First-principles data

| Crystal | Symmetry | Case | experimental value | Method | Remark | Result |
|---|---|---|---|---|---|---|
| HfZr2Se3Te3 | P3m1 | neutral zirconium vacancy (VZr) (next to 3 Se and 3 Te), 36-atom cell | - | r2SCAN+D3(BJ) | - | DOS within ~0.4 eV of E_F 0.215 states/eV per atom |
| zinc-blende indium phosphide | - | (110) surface, 10.4 Å film | bulk InP (zincblende, F-43m): band gap = 1.34 eV (298 K, direct) | evGW0@r2SCAN | - | calculated E_g^dir 2.212 eV |
| Hf3S2Se2Te2 | C2 | sheet, 1 layer | - | HSE12s | - | calculated E_g^dir 1.841 eV |
| TaNb3Ru6 | Amm2 | - | - | MACE-MPA-0 (machine-learned potential) | - | max. Γ phonon freq. (computed cell) 227.5 cm-1; Ta2Ru3–Nb2Ru3 mixing energy (I4/mmm endmembers as reference) -5.579 meV/atom |
| Zr6AlC4 | P21/m | neutral Al vacancy, 44-atom cell, from the pure elements | - | MACE-MPA-0 (machine-learned potential) | - | defect formation energy 1.5 eV |
| GaAlP2 | P21/m | germanium on the phosphorus site (GeP) (next to 2 Al, 1 Ga and 1 P), 1 in 16 | - | r2SCAN | - | cell length a 6.681 angstrom; unit-cell edge length b 3.869 angstrom; unit-cell edge length c 6.862 angstrom; average distance from the impurity site to the 4 nearest atoms 2.414 angstrom; atomic volume change ΔΩ/Ω_0 0.907 % |
| In2GaAlN4 | Amm2 | neutral indium vacancy (VIn), 32-atom cell, from the pure elements | - | r2SCAN | - | defect formation energy 5.9 eV |
| Sc2GeS | R-3m | arsenic on the sulfur site (AsS), 1 in 7 | - | HSE06 | doubtful | ΔE_sub 1.3 eV |
| silver gallium sulfide | Pmn21 | - | AgGaS2 (I-42d): volume = 21.30 Å³/atom (diffraction) | PBEsol | - | V/N 21 Å³/atom |
| Sr2AuBiO6 | C2/m | lutetium on the strontium site (LuSr), 1 in 10 | - | r2SCAN+rVV10 | - | calculated widest DOS gap near the Fermi level E_F 1.686 eV; calculated energy of the lowest unoccupied state relative to the highest occupied state 0.000 eV |
| SrCdSbBr | R-3m | selenium on the antimony site (SeSb), 1 in 8 | - | rev-vdW-DF2 | - | ΔE_sub -0.5 eV |
| Zr6GaBi2 | P-62m | neutral Zr vacancy (12-fold site), 27-atom cell, from the pure elements | - | N12 | doubtful: it includes the strain energy of another functional's geometry | defect formation energy 2.8 eV |